Simulation summary

We ran r²SCAN on Ti3Ta2N6 in C2/m, #12 and found that its volume is 10.4 Å³/atom.
We ran r²SCAN on Na3NiO3 in P-3m1 and found that its volume is 13.2 Å³/atom.
When ErIr4B4 in P2/c, #13 is calculated with GGA-PBE, the volume is 12.8 Å³/atom.
We ran r²SCAN on AuAc3O6 in P2/m, #10 and found that its volume is 17.0 Å³/atom.
When AlNbWO7 in R3, #146 is calculated with r²SCAN, the volume is 19.4 Å³/atom.
When ZrPtSi in Pnma is calculated with GGA-PBE, the volume is 16.6 Å³/atom. Measurements on it find a volume of 16.17 Å³/atom (295 K, diffraction).
We ran r²SCAN on BaSrHgSn in F-43m and found that its volume is 35.2 Å³/atom.
When BiSnBr2 in P-3m1, #164 is calculated with r2SCAN+rVV10, the volume is 35.0 Å³/atom.
We ran r2SCAN+U on Ra3Ni3O8 in P-3m1, #164 and found that its volume is 15.5 Å³/atom.
We ran r²SCAN on Pb2SnF6 in Pm, #6 and found that its volume is 17.2 Å³/atom.
We ran r2SCAN+rVV10 on Mn5(NH3)2Se5 in Imm2, #44 and found that its volume is 17.3 Å³/atom.
When ScTi2AlGe in P4/nmm is calculated with GGA-PBE, the volume is 17.7 Å³/atom.
When LuAc2ScO6 in P2_1/m, #11 is calculated with HSE, the volume is 14.6 Å³/atom.
When BaMg2FeTe4Br in I4/mcm, #140 is calculated with GGA-PBE, the volume is 29.0 Å³/atom.
When KTiVO5 in P21/c is calculated with r2SCAN+rVV10, the volume is 13.3 Å³/atom.
We ran r²SCAN on Li4AgO3 in P-4m2, #115 and found that its volume is 9.7 Å³/atom.
We ran r²SCAN on KCrCl3 in Pnma, #62 and found that its volume is 24.3 Å³/atom.
We ran r²SCAN on LiZnBO3 in Cc, #9 and found that its volume is 9.5 Å³/atom.
We ran r²SCAN on Co4NiPt in Amm2, #38 and found that its volume is 11.5 Å³/atom.
We ran r²SCAN on Cs2PtIrO4 in C2/m, #12 and found that its volume is 21.8 Å³/atom.
When LaMnTeO6 in C2/c is calculated with r²SCAN, the volume is 13.6 Å³/atom.
We ran r2SCAN+rVV10 on HfNAt in Pmmn, #59 and found that its volume is 24.8 Å³/atom.
When CuCo2O4 in I41/amd is calculated with r²SCAN, the volume is 9.2 Å³/atom.
We ran r2SCAN+rVV10 on Gd5Bi3 in P6_3/mcm, #193 and found that its volume is 29.8 Å³/atom.
We ran r2SCAN+rVV10 on VKrF4 in P4/mbm, #127 and found that its volume is 17.3 Å³/atom.
When Gd3OsC4 in Immm, #71 is calculated with r²SCAN, the volume is 14.3 Å³/atom.
We ran r2SCAN+rVV10 on Zr2FeP2 in P-3m1, #164 and found that its volume is 16.1 Å³/atom.
We ran r2SCAN+rVV10 on BaSrI4 in I4_1/amd, #141 and found that its volume is 44.5 Å³/atom.
We ran r2SCAN+rVV10 on LiAgB2O4 in P-1, #2 and found that its volume is 10.4 Å³/atom.
We ran r²SCAN on LaRe3B2 in P6/mmm, #191 and found that its volume is 14.3 Å³/atom.
When CeCo2Si2 in I4/mmm, #139 is calculated with r²SCAN, the volume is 15.2 Å³/atom. When it is measured, the volume is 15.34 Å³/atom (diffraction).
When NiHfS2 in P3m1, #156 is calculated with r²SCAN, the volume is 16.7 Å³/atom.